MgPb3Ga4O10 in P1 by r²SCAN → cell volume per atom 14.7 Å^3/atom
TiIrAl3 in P3m1, no. 156 by PET-MAD-S 1.6 (machine-learned potential) → cell volume per atom 17.1 Å^3/atom
RbLi2SbBr6 in R-3, no. 148, -0.8% biaxial strain in the (0001) plane by PET-MAD-S 1.6 (machine-learned potential) → cell volume per atom 34.0 Å^3/atom
SrMgS2O8 in R-3, no. 148 by HSE → cell volume per atom 12.0 Å^3/atom
MgPb2SnSe4 in P2/m, no. 10 by BLYP → cell volume per atom 29.1 Å^3/atom
BaSrCa2O8 in C2/m by GGA-PBEsol → cell volume per atom 13.9 Å^3/atom
cubic CaSiO3 perovskite in Pm-3m, no. 221, +1.5% biaxial strain in the (110) plane by GGA-PBEsol → cell volume per atom 9.3 Å^3/atom; vs experimental value: unstrained CaSiO3 (P-1): volume 12.56 Å³/atom (diffraction)
Ti4TaPd3 in P4/mmm, no. 123 by r2SCAN-L → cell volume per atom 16.2 Å^3/atom
cinnabar-type HgSe in P3_221, no. 154, +3% biaxial strain in the (11-20) plane by rVV10 → cell volume per atom 28.6 Å^3/atom; vs experimental value: unstrained HgSe (F-43m): volume 28.15 Å³/atom (diffraction)
HfZnAl2 in P4/mmm, no. 123 by optB88-vdW → cell volume per atom 16.8 Å^3/atom
NbAu4 in C2/m by SevenNet-l3i5 (machine-learned potential) → cell volume per atom 17.9 Å^3/atom
SnPtS2Se2 in C2/m, no. 12, -1.6% uniaxial strain along [001] by PET-MAD-S 1.6+D3(BJ) (machine-learned potential) → cell volume per atom 22.8 Å^3/atom
Cd6S2TeSe3 in Cm, no. 8 by Stillinger-Weber (force field) → cell volume per atom 27.7 Å^3/atom
RbBaAs in P6_3/mmc, no. 194 by PET-OMat-S (machine-learned potential) → cell volume per atom 36.0 Å^3/atom
Hg4SSe2Te in Amm2 by PET-OMAD-S (machine-learned potential) → cell volume per atom 29.4 Å^3/atom
Ba4Pd4TeSe3 in Imm2, no. 44 by GAM → cell volume per atom 28.9 Å^3/atom
KRbGeAs2 in Ima2 by HSE → cell volume per atom 32.7 Å^3/atom
HfNbO4 in I-4m2 by vdW-DF3-opt2 → cell volume per atom 13.6 Å^3/atom
PtPdSi4 in P4/mmm, no. 123, at 15 GPa by HSE → cell volume per atom 14.6 Å^3/atom
HfAuAg2 in I4/mmm, no. 139 by MS-B86bl → cell volume per atom 17.7 Å^3/atom
Cu5Si in P-62m, no. 189, -1% uniaxial strain along [11-20] by HISS → cell volume per atom 11.9 Å^3/atom
Mg3InN3 in P4/mmm by SevenNet-0 (machine-learned potential) → cell volume per atom 12.8 Å^3/atom
Ca3Ti2O7 in I4/mmm by MACE-MPA-0 (machine-learned potential) → cell volume per atom 12.3 Å^3/atom
Ti2ZnGa5 in Cmmm, no. 65 by PET-MAD-S 1.6 (machine-learned potential) → cell volume per atom 15.4 Å^3/atom
HfZrPtSe6 in P3m1, no. 156, +0.5% biaxial strain in the (0001) plane by sX-LDA → cell volume per atom 23.0 Å^3/atom
V6CN2 in P312, no. 149 by HSE12 → cell volume per atom 10.1 Å^3/atom
ordered Sn0.125Si0.875 in Amm2, no. 38 by PET-OMAD-S (machine-learned potential) → cell volume per atom 21.6 Å^3/atom
CuIn2AsSe2 in I-4m2, -1.5% biaxial strain in the (001) plane by GGA-PBEsol → cell volume per atom 25.2 Å^3/atom
ordered Ta0.5Nb0.5 in Cmme, no. 67 by r²SCAN → cell volume per atom 18.0 Å^3/atom
NbO-type WN, -1% biaxial strain in the (001) plane by r²SCAN → cell volume per atom 11.3 Å^3/atom; vs experimental value: unstrained WN (P-6m2): volume 10.23 Å³/atom (diffraction)
LiLu2RuO6 in P21/c, -0.8% uniaxial strain along [010] by PET-OMat-S (machine-learned potential) → cell volume per atom 11.0 Å^3/atom
TiRhAg2 in I4/mmm, at 3 GPa by GGA-PBEsol → cell volume per atom 15.0 Å^3/atom